DFT results

Within r²SCAN, TaNbS8 [P422] (+3.6% shear strain between [100] and [001]) is found to have a N(E) within ~0.2 eV of E_F of 0.236 states/eV per atom, an E_strain of 3.347 meV per atom and a shear stress τ of 1.586 GPa.
Ag₂InSn [P6̄m2, #187] was studied in r²SCAN, where its N(E) within ~0.2 eV of E_F equals 0.379 states/eV per atom.
ordered Ru₃Ge₀.₅Sn₀.₅ [R3̄m, #166] was studied in LDA, where its N(E) within ~0.2 eV of E_F equals 1.448 states/eV per atom, its electron spin polarization in an energy window around E_F equals 4.20 % and its largest on-site spin moment equals 0.341 μ_B.
Ta₂Mo₂CN₃ [P4/mmm, #123] (at 8 GPa) was studied in GGA-PBEsol (remark: doubtful), where its N(E) within ~0.2 eV of E_F equals 0.604 states/eV per atom.
Within GGA-PBEsol, WMoAgAl₅ [P4/mmm, #123] (+2.4% biaxial strain in the (100) plane) is found to have a N(E) within ~0.2 eV of E_F of 0.221 states/eV per atom.
Ti₂IrPdSi₄ [Pm, #6] (+3% biaxial strain in the (001) plane, other dimensions held) was studied in GGA-PBE, where its N(E) within ~0.2 eV of E_F equals 0.613 states/eV per atom, its E_strain equals 23.93 meV per atom and its mean in-plane stress σ_∥ (positive = tensile) equals 7.848 GPa.
Hf₃P₂S₃ [P6̄2m, #189] (-0.5% biaxial strain in the (0001) plane) was studied in GGA-PBEsol, where its N(E) within ~0.2 eV of E_F equals 0.160 states/eV per atom.
face-centered cubic Pd (+1% uniaxial strain along [111]) was studied in RPBE, where its N(E) within ~0.2 eV of E_F equals 2.307 states/eV per atom, its average band velocity magnitude at E_F equals 2.585 10⁵ m/s, its E_strain equals 0.775 meV per atom and its uniaxial stress (+ tensile, − compressive) equals 1.487 GPa.
Co [Fm-3m] was studied in GGA-PBE, where its N(E) within ~0.2 eV of E_F equals 1.126 states/eV per atom, its average band velocity magnitude at E_F equals 3.798 10⁵ m/s, its electron spin polarization in an energy window around E_F equals -73.50 %, its largest on-site spin moment equals 1.669 μ_B, its VRH shear modulus G equals 99.52 GPa and its Young's modulus (Voigt–Reuss–Hill average) equals 260.0 GPa. In experiments on it, the Young's modulus is 199.7 GPa (β (fcc), 298 K). In experiments on Co (P63/mmc), the shear modulus is 78 GPa. In experiments on Co (cubic close-packed (fcc), nanocrystalline, Fm-3m), the ordered moment is 1.8 μB (film, 21.6 nm, for Co, 300 K, SQUID magnetometry).
Within GGA-PBEsol, NbRuCoAl [P4mm] (-2.4% biaxial strain in the (001) plane, other dimensions held) is found to have a N(E) within ~0.2 eV of E_F of 0.761 states/eV per atom, an average band velocity magnitude at E_F of 2.882 10⁵ m/s, an E_strain of 25.75 meV per atom and a mean in-plane stress σ_∥ (positive = tensile) of -12.51 GPa.
Within r²SCAN+D3(BJ)-ATM, NbTi2O6 [P-3m1] (remark: doubtful: the average over energy may be far from the value at the Fermi level itself, and can even change the other way) is found to have a N(E) within ~0.2 eV of E_F of 0.568 states/eV per atom.
CoAgSn₂ [Pmn2₁, #31] was studied in GGA-PBE, where its N(E) within ~0.2 eV of E_F equals 0.581 states/eV per atom.
Ti₃Mn [Pm3̄m, #221] was studied in GGA-PBEsol, where its N(E) within ~0.2 eV of E_F equals 1.666 states/eV per atom, its average band velocity magnitude at E_F equals 2.869 10⁵ m/s, its electron spin polarization in an energy window around E_F equals -0.83 % and its largest on-site spin moment equals 2.190 μ_B.
Rb₂WCl₆ [Fm3̄m, #225] was studied in LDA, where its N(E) within ~0.2 eV of E_F equals 1.282 states/eV per atom.
A sheet of NbSn3S8 (-1% biaxial strain in its plane) was studied in GGA-PBE, where its N(E) within ~0.2 eV of E_F equals 0.362 states/eV per atom, its E_strain equals 2.258 meV per atom and its mean in-plane stress (σ_xx + σ_yy)/2 (negative in compression) equals -0.877 N/m.
Within GGA-PBEsol, a two-dimensional (2D) nanosheet of TiOCl (on the lattice of VOCl) is found to have a N(E) within ~0.2 eV of E_F of 0.467 states/eV per atom.
ordered In₂S₁.₅Te₁.₅ [C2/m, #12] (+2% biaxial strain in the (100) plane, other dimensions held) was studied in LDA, where its N(E) within ~0.2 eV of E_F equals 0.174 states/eV per atom.
Pd4GeSi [P-6m2] (on the lattice of Ni4GeSi) was studied in GGA-PBE, where its N(E) within ~0.2 eV of E_F equals 0.341 states/eV per atom.
Within GGA-PBEsol, AgInTe₂ [R3m, #160] is found to have a N(E) within ~0.2 eV of E_F of 0.204 states/eV per atom and an average band velocity magnitude at E_F of 3.317 10⁵ m/s.
Within GGA-PBE, Ta3Al5 [Pmmm] (+2.4% biaxial strain in the (010) plane, other dimensions held) is found to have a N(E) within ~0.2 eV of E_F of 0.505 states/eV per atom, an E_strain of 17.99 meV per atom and a mean in-plane stress σ_∥ (positive = tensile) of 6.950 GPa.
FeNi₂Ge [P4/mmm, #123] (-2% biaxial strain in the (001) plane) was studied in r²SCAN (remark: not the ground state), where its N(E) within ~0.2 eV of E_F equals 0.565 states/eV per atom, its average band velocity magnitude at E_F equals 3.893 10⁵ m/s, its electron spin polarization in an energy window around E_F equals -0.86 % and its largest on-site spin moment equals 2.628 μ_B.
Within PW91, ScZrCu2 [Pm] is found to have a N(E) within ~0.2 eV of E_F of 0.820 states/eV per atom and an average band velocity magnitude at E_F of 1.968 10⁵ m/s.
Within PBE+SOC, HfNi₂Si₂ [I4/mmm, #139] (+2.4% biaxial strain in the (001) plane) is found to have a N(E) within ~0.2 eV of E_F of 0.494 states/eV per atom.
Within LDA (VWN), Ge₂Ga₂Te₅ [P3̄m1, #164] (+2% biaxial strain in the (0001) plane) (remark: doubtful) is found to have a N(E) within ~0.2 eV of E_F of 0.392 states/eV per atom.